First-principles data

| Formula | Space group | System | Theory | Theoretical widest gap near the Fermi level [eV] | Theoretical gap between filled and empty levels [eV] | experiment |
|---|---|---|---|---|---|---|
| Fr₂LiInCl₆ | Fm3̄m, No. 225 | Zn dopant on an In site, 1 in 4 | r2SCAN | 3.449 | 0.000 | - |
| PdSi3P4 | I-42m | Ge substituting for Si (site 2 of 2), 1 in 12 | HSE06 | 0.993 | 0.993 | - |
| Ba₂La₂ZnW₂O₁₂ | R3̄, No. 148 | - | PBE0 | 5.513 | 5.513 | band gap 3.75 eV (powder, diffuse reflectance) |
| RbCl2F | P4/mmm | - | PBEsol | 2.264 | 2.264 | - |